First-principles data

Nb7Mo [I4/mmm] was studied in OFR2, where its volume per atom equals 17 Å³/atom.
Within PBE0, HIrSSe [R3m] is found to have a volume per atom of 19 Å³/atom.
1T-titanium disulphide [P-3m1] was studied in rVV10, where its volume per atom equals 20 Å³/atom. When it is measured, the volume is 18.96 Å³/atom (diffraction).
Within PET-MAD-S 1.6 (machine-learned potential), CdAgZn [P-6m2] is found to have a volume per atom of 17 Å³/atom.
MgMoAu2 [P4/mmm] was studied in PET-OMat-S (machine-learned potential), where its volume per atom equals 17 Å³/atom.
Within DFT-PBEsol, Pd2Au [I4/mmm] is found to have a volume per atom of 15 Å³/atom.
Within EAM (force field), PdAg3 [P63/mmc] is found to have a volume per atom of 16 Å³/atom.
Within WC, orthorhombic potassium metaniobate is found to have a volume per atom of 13 Å³/atom. As measured, it has a volume of 12.94 Å³/atom (diffraction).
strontium hafnium oxide [Cmcm] (+1% biaxial strain in the (001) plane) was studied in PET-MAD-S 1.6+D3(BJ) (machine-learned potential), where its volume per atom equals 14 Å³/atom.
Within PET-MAD-S 1.6 (machine-learned potential), BaLaAuS2Se [Cmcm] is found to have a volume per atom of 27 Å³/atom.
Within MACE-MPA-0 (machine-learned potential), ordered Cd0.8Hg0.2O [I4/m] is found to have a volume per atom of 14 Å³/atom.
SnZr3STe7 [P3m1] was studied in rVV10, where its volume per atom equals 31 Å³/atom.
Within PET-OMat-S+D3(BJ) (machine-learned potential), TeSe2 [C2] is found to have a volume per atom of 27 Å³/atom.
FePtCu2 [P4mm] was studied in r²SCAN+rVV10, where its volume per atom equals 13 Å³/atom.
Within MACE-MPA-0 (machine-learned potential), Al2SbBi [I-42d] is found to have a volume per atom of 31 Å³/atom.
LiZn2ScSe4 [I-42m] (at 1.5 GPa) was studied in DFT-r2SCAN, where its volume per atom equals 24 Å³/atom.
Co2AlSi2 [P-3m1] was studied in PET-OMat-S (machine-learned potential), where its volume per atom equals 12 Å³/atom.
ZnVN2 [R-3m] was studied in DFT (LDA), where its volume per atom equals 9 Å³/atom.
lithium bisulfide [Ama2] was studied in DFT-PBEsol, where its volume per atom equals 15 Å³/atom. Measurements on it find a volume of 15.90 Å³/atom (diffraction).
Within DFT-HSE06, SnGeCO6 [P312] is found to have a volume per atom of 9 Å³/atom.
ordered In0.75Al0.25Sb0.5As0.5 [R3m] (-2.4% biaxial strain in the (0001) plane) was studied in DFT-r2SCAN, where its volume per atom equals 29 Å³/atom.
ordered Sc2Se2.5S0.5 [Fdd2] was studied in DFT-r2SCAN, where its volume per atom equals 24 Å³/atom.
Within PET-OMat-S (machine-learned potential), Cu2ZnPbSe4 [I-4] is found to have a volume per atom of 25 Å³/atom.
Within DFT-PBEsol, ordered Cs0.5K0.5HS [Pm] is found to have a volume per atom of 26 Å³/atom.
Sn5CdS6 [C2/m] was studied in DFT-HSE06, where its volume per atom equals 24 Å³/atom.
Within HSE06+D3(BJ), Pd3TeS3Se2 [P3m1] is found to have a volume per atom of 18 Å³/atom.
Within r²SCAN+SOC, Ba2CaLaSb2 [P-4m2] is found to have a volume per atom of 39 Å³/atom.
Within DFT-PBEsol, Ag2ScInS4 [I-4] is found to have a volume per atom of 24 Å³/atom.
Within EAM (force field), Mo2CuAl [P4/mmm] is found to have a volume per atom of 16 Å³/atom.
ordered Mg0.5Cd0.5ZnZr [Imma] was studied in DFT-HSE06, where its volume per atom equals 20 Å³/atom.
Within DFT (LDA), CrSi [P213] is found to have a volume per atom of 12 Å³/atom. Experiment gives it a volume of 12.33 Å³/atom (diffraction).
Within DFT-PBEsol, magnesium pyrovanadate [C2/m] is found to have a volume per atom of 12 Å³/atom. In experiments on Mg2V2O7 (P-1), the volume is 12.13 Å³/atom (diffraction).